Simulation summary

Crystal & Symmetry & Theory & Remark & Result & measured \\
\hline
KH$_2$PO$_3$S & Cm & PBEsol & - & atomic volume 14.1 Å³ per atom & volume = 14.40 Å³/atom (293 K, diffraction) \\
Pb$_2$SSe & P4mm & LDA & doubtful: it includes the strain energy of another functional's geometry & ΔE$_f$ -0.54 eV/atom & - \\